Computed values

Experimentally, YAl3(BO3)4 (R32) has a C11 of 404.7 GPa (295 K, ultrasonic pulse-echo), a C12 of 211.4 GPa (295 K, ultrasonic pulse-echo) and a C13 of 97.5 GPa (295 K, ultrasonic pulse-echo). rev-vdW-DF2 predicts that YAB (YAl<sub>3</sub>(BO<sub>3</sub>)<sub>4</sub>) (R32) has an isotropic shear modulus of 81.1 GPa, an isotropic Young's modulus of 213 GPa, an isotropic Poisson's ratio of 0.316, an elastic constant C11 of 388 GPa, an elastic constant C12 of 204 GPa and an elastic constant C13 of 93.8 GPa.

DFT-HSE06 gives EuOs<sub>4</sub>Sb<sub>12</sub> (Im-3) a formation energy of -0.25 eV per atom.